Simulation summary

LDA predicts that Ag6AuIn in #123 has a cell volume per atom of 16.8 Å³ per atom. PBE predicts that cubic BaO3Zr (at 3 GPa) has a cell volume per atom of 14.9 Å³ per atom. In the lab, BaO3Zr (Pm-3m) at ambient pressure shows a volume of 14.73 Å³/atom (diffraction).